DFT results

PBEsol run on CoBa2HgO4 (P4/mmm), +1.5% [100] uniaxial strain finished: calculated band gap = 0.00 eV
PBE run on Ti2Hf2CN3 (R-3m), ε = +4.5% along [0001], all other strain components zero finished: calculated band gap = 0.00 eV
GLLB-SC run on HgPbSe2, nanosheet, in-plane strain: -1.5%, biaxial finished: calculated band gap = 1.04 eV
LAK run on Ir2ThSi2 (P4/nmm) finished: calculated band gap = 0.00 eV; vs experiment: band gap = 0 eV (a metal, no gap)
PBE0@PBE run on Sn2ZnCdO6 (R3), (10-10) biaxial strain, ε = -0.75% finished: calculated band gap = 3.84 eV
PBEsol run on RbLiNb2O6 (R32) finished: calculated band gap = 1.74 eV
PBE run on TaTiPb2O6 (I4/m), in the Ca2TiTaO6 lattice finished: calculated band gap = 0.00 eV
rev-vdW-DF2 run on Pt3Se4Te2 (P3m1) finished: calculated band gap = 0.00 eV
WC run on HfZrPbSrO6 (I-4), in the SrPbZrTiO6 lattice finished: calculated band gap = 3.36 eV
PW91 run on Zr2Ti3N5 (R-3m), +1% biaxial strain in the (0001) plane finished: calculated band gap = 0.00 eV
HSE06@PBE run on HAlO2 (Pnnm) finished: calculated band gap = 7.98 eV
AM05 run on MoZrCS (P-6m2), (0001) biaxial strain, ε = +1% finished: calculated band gap = 0.00 eV
PBE run on Hf5SiN8 (R-3m) finished: calculated band gap = 1.14 eV
PBE run on α-tellurium dioxide, (001) biaxial strain, ε = +0.8% finished: calculated band gap = 2.75 eV; vs experiment: TeO2 (P41212): optical gap = 3.69 eV (from a Tauc plot for an indirect gap, at room temperature, by diffuse reflectance, on a powder)
PBEsol run on ZrCe3O8 (C2/m), biaxially strained by +1.5% in the (100) plane, cell otherwise fixed finished: calculated band gap = 1.92 eV
PBE0 run on Sn5O6 (P21/c), ε = +3.6% along [001], all other strain components zero finished: calculated band gap = 3.18 eV
PBEsol run on AlGa3N4 (P-43m), +1% [111] uniaxial strain finished: calculated band gap = 2.24 eV; vs experiment: Al0.25Ga0.75N (alloy, amorphous): optical gap = 4.1 eV (film, from transmission cutoff near 300 nm, UV-visible transmission)
HSE06 run on OsZrBa3O7 (I4mm), in the Sr3ZrOsO7 lattice finished: calculated band gap = 0.00 eV
HSE03 run on lithium bismuthate (R-3c), in the LiNbO3 lattice finished: calculated band gap = 2.22 eV; vs experiment: unstrained LiBiO3 (Pccn): optical gap = 1.63 eV (diffuse reflectance)
HSE06@PBE run on InGa2P3 (R3) finished: calculated band gap = 1.52 eV
PBE run on TaNbWC3 (P3m1) finished: calculated band gap = 0.00 eV
PBEsol+D3 run on Zn3MgO4 (P3m1), (0001) biaxial strain, ε = -0.5% finished: calculated band gap = 1.31 eV; vs experiment: Mg0.25Zn0.75O (alloy, wurtzite, P63mc): band gap = 3.8 eV (film, 300 K, optical absorption)
LDA run on GaInSe2 (R3m) (remark: doubtful: the gap is so narrow that the bands may be crossed or inverted) finished: calculated band gap = 0.13 eV
LDA run on AlCoTa (Cmmm), P = 4.5 GPa finished: calculated band gap = 0.00 eV
PBE run on pyrochlore yttrium hafnate (Fd-3m), P = 4 GPa finished: calculated band gap = 3.20 eV
r2SCAN+rVV10 run on TiZrBa2O6 (Amm2), (100) biaxial strain, ε = +2% finished: calculated band gap = 3.36 eV; vs experiment: unstrained TiZrBa2O6 (alloy, Pm-3m): band gap = 3.3 eV (diffuse reflectance)
HSE06@PBE run on moissanite-6H (silicon carbide), (0001) biaxial strain, ε = -1% finished: calculated band gap = 2.89 eV; vs experiment: unstrained SiC (6H, P63mc): band gap = 3.0 eV (UV-Vis-NIR transmission)
HSE06 run on rutile TiO2 (P42/mnm) finished: calculated band gap = 3.32 eV; vs experiment: band gap = 3.03 eV (rutile, direct forbidden)
LDA run on In3GaS4 (P3m1) finished: calculated band gap = 0.56 eV
RPBE run on Mg3PbS4 (Pm-3m), on the lattice of Mg3CdS4 finished: calculated band gap = 0.00 eV
PW91 run on strontium zirconate (Pm-3m), in the SrTiO3 lattice finished: calculated band gap = 3.50 eV
PBEsol run on Hg8S2Se3Te3 (Pm), in the Cd8S2Se3Te3 lattice finished: calculated band gap = 0.00 eV